Computed values

## GaAl6As5Sb2 (R3m, rhombohedral)
PBEsol results
volume: 24.6 Å³ per atom

## ScMg2Se3F (P-6m2, hexagonal), under biaxial strain of -3% in the (0001) plane
rSCAN results
volume: 17.5 Å³ per atom

## hexagonal trisodium bismuthide (P63/mmc, hexagonal)
r2SCAN results
volume: 30.8 Å³ per atom

## LiNbO3-type InFeO3 (R3c, rhombohedral)
PBEsol results
remark: not the ground state; doubtful
volume: 10.7 Å³ per atom
expt.: InFeO3 (P63/mmc): volume = 11.67 Å³/atom (296 K, diffraction)